First-principles data

Crystal & Space group & Case & Theory & Remark & Cell volume per atom [Å³ per atom] & experimental value \\
\hline
aluminum monotelluride & Fm$\bar{3}$m & - & r2SCAN+D3(BJ) & - & 24.4 & - \\
YCuZnAl intermetallic & R3m & - & MS2 & - & 18.4 & - \\
MgNi$_2$Al intermetallic & P4/mmm & uniaxial strain ∥ [110]: +1.5% & r2SCAN+rVV10 & - & 12.7 & - \\
NbMo$_7$ intermetallic & Im$\bar{3}$m & - & LDA & - & 15.2 & - \\
tritin tetroxide & P2$_1$/c & +2.4% (100) biaxial strain & rVV10 & - & 17.7 & - \\
Al1 As2 Ga2 N1 & P3m1 & - & PBEsol & - & 18.8 & - \\
aluminum diboride & P6/mmm & - & PBEsol & - & 8.5 & - \\
WSi3C4 & Amm2 & -4.5% biaxial strain in the (001) plane & HSE06 & - & 10.5 & - \\
NaFeI$_4$ (sodium iron iodide) & I$\bar{4}$ & - & MACE-MPA-0 (machine-learned potential) & not the ground state; doubtful: it relaxed to a cell whose proportions differ from the given one's by over 8% & 48.0 & - \\
ordered Al$_{0.6}$Ga$_{0.4}$As & Imm2 & - & HISS & - & 22.6 & - \\
Ge3 S1 Se2 Y6 & C2/m & +1.5% (001) biaxial strain & r2SCAN+D3(BJ)-ATM & - & 24.8 & - \\
SiGeO4 & I-4m2 & - & PBEsol+D3(BJ) & - & 9.6 & - \\
NiAs-type niobium monosulfide & - & -1.5% (10$\bar{1}$0) biaxial strain & vdW-DF3-opt1 & - & 15.2 & unstrained NbS (P63/mmc): volume 15.42 Å³/atom (diffraction) \\
Hg1 Mg2 Se1 Te3 Zn1 & Amm2 & - & HSE06 & - & 31.1 & - \\
MnIn & P4/mmm & - & MACE-MPA-0 (machine-learned potential) & - & 17.8 & - \\
ordered Ge$_{0.125}$Si$_{0.875}$ & P$\bar{4}$m2 & uniaxial strain ∥ [001]: -1.5% & r²SCAN & - & 20.3 & - \\